First-principles data

When triclinic Cu2Al2TeSeS2 (P1, triclinic) is calculated with SOGGA, the cell volume per atom is 20.6 Å3/atom.
We ran DFT (r2SCAN) on TaSc2Ru3 (P4/mmm) and found that its cell volume per atom is 16.1 Å3/atom.
When orthorhombic Na3TaSe2S2 (Fmm2, orthorhombic) is calculated with DFT (r2SCAN), the cell volume per atom is 30.0 Å3/atom.
We ran rigid-ion Morse (force field) on orthorhombic Ba3Ti2O7 (Fmm2, orthorhombic) (under 2.5 GPa pressure) (remark: doubtful) and found that its cell volume per atom is 14.0 Å3/atom.
We ran DFT-PBEsol on rhombohedral CsHF2 (cesium bifluoride) (R-3m, rhombohedral) and found that its cell volume per atom is 22.9 Å3/atom.
When Cs2Al2As2S (C2/m) is calculated with B3LYP, the cell volume per atom is 31.4 Å3/atom.
We ran bond-order (force field) on wurtzite CdTe (P63mc) and found that its cell volume per atom is 34.1 Å3/atom. Experiment gives CdTe (F-43m) a volume of 34.01 Å³/atom (diffraction).
When trigonal Ti3VC2Ga2 (P3m1, trigonal) is calculated with DFT (LDA), the cell volume per atom is 12.5 Å3/atom.
When rhombohedral AuInTe2 (R3m, rhombohedral) is calculated with MACE-MPA-0 (machine-learned potential), the cell volume per atom is 35.6 Å3/atom.
We ran SG4 on CsPbBr3 (I4/mcm) and found that its cell volume per atom is 39.9 Å3/atom. Experimentally, CsPbBr3 (Pnma) has a volume of 39.83 Å³/atom (diffraction).
We ran DFT-PBEsol on tetragonal NaP3 (I4/mcm, tetragonal) and found that its cell volume per atom is 23.3 Å3/atom.
When BeCdSeTe (Pmm2) (+0.5% biaxial strain in the (100) plane) is calculated with optPBE-vdW, the cell volume per atom is 26.4 Å3/atom.
We ran GFN1-xTB (tight binding) on rutile ruthenium dioxide (biaxially strained by +3% in the (110) plane) and found that its cell volume per atom is 11.0 Å3/atom. When unstrained RuO2 (P42/mnm) is measured, the volume is 10.46 Å³/atom (diffraction).
We ran mBEEF on monoclinic Cs2KInI4 (P2/m, monoclinic) and found that its cell volume per atom is 52.8 Å3/atom.
We ran DFT (r2SCAN) on In7P4Sb3 (R3m) and found that its cell volume per atom is 29.6 Å3/atom.
When GeAs2Te4 (R-3m) (-1.2% uniaxial strain along [1-100]) is calculated with r2SCAN+rVV10, the cell volume per atom is 27.6 Å3/atom.
We ran MACE-MPA-0 (machine-learned potential) on trigonal PtNiCuAl3 (P3m1, trigonal) and found that its cell volume per atom is 13.2 Å3/atom.
We ran optB88-vdW on cubic W3P (Pm-3n, cubic) and found that its cell volume per atom is 14.9 Å3/atom.
When cubic FrRbTiCl6 (F-43m, cubic) is calculated with DFT-PBEsol, the cell volume per atom is 29.0 Å3/atom.
When monoclinic TaNb3As2P2 (Cm, monoclinic) (biaxially strained by -3.6% in the (001) plane) is calculated with HSE03+SOC, the cell volume per atom is 15.8 Å3/atom.
When trigonal Mg2Cd2SSe3 (P3m1, trigonal) is calculated with DFT-PBEsol, the cell volume per atom is 26.2 Å3/atom.
When tetragonal ErIrSi3 (I4mm, tetragonal) is calculated with SevenNet-0 (machine-learned potential), the cell volume per atom is 17.0 Å3/atom.
When tetragonal LiIr2Ge2 (I4/mmm, tetragonal) is calculated with DFT-PBEsol, the cell volume per atom is 16.9 Å3/atom.
We ran PET-OMAD-S (machine-learned potential) on tetragonal Pd2AuZn3 (P4/mmm, tetragonal) (biaxially strained by +1% in the (001) plane) and found that its cell volume per atom is 14.3 Å3/atom.